Calculated properties

Within r2SCAN meta-GGA, Ta$_5$VFeIr [No. 25] is found to have an incompressibility of 242 GPa.

Sc$_6$C$_2$Bi$_3$ [No. 139] was studied in HSE06 hybrid DFT, where its DOS near E$_F$ (about ±0.4 eV) equals 0.288 states/eV per atom.

Sn on the Si site ($\mathrm{Sn_{Si}}$) in Sr$_3$Al$_2$Si$_2$ [No. 71] (10% Sn substitution) was studied in r2SCAN meta-GGA, where its a equals 4.232 Å, its unit cell dimension b equals 4.868 Å, its c-axis length equals 19.27 Å, its doped-site bond distance d$_{avg}$, averaged over the 2 nearest neighbours equals 2.694 Å and its change in cell volume per atom equals 1.408 %.

CsKSiF$_6$ [No. 216] was studied in GGA-PBEsol, where its V/N equals 17.4 Å³/atom.

Within r2SCAN+D3(BJ), Ru on the Cd site ($\mathrm{Ru_{Cd}}$) in chalcopyrite CdGeAs$_2$ (1 of 10 replaced) is found to have a substitutional energy of 1.52 eV.

A neutral B interstitial in CrB2 [P63/mmc] (48-atom cell) was studied in r2SCAN meta-GGA, where its maximum host-atom displacement equals 0.081 Å.

Within HISS, Zn$_3$V$_2$O$_8$ [No. 166] is found to have a computed E$_{gap}$ of 5.32 eV. Experiment gives Zn3V2O8 (Cmce) a band gap of 2.96 eV (powder, UV-vis absorption edge with integrating sphere).

Within r2SCAN+D3(BJ), a sheet of PdTeI$_2$ [No. 11] (1-layer slab) is found to have an electron affinity of 5.43 eV.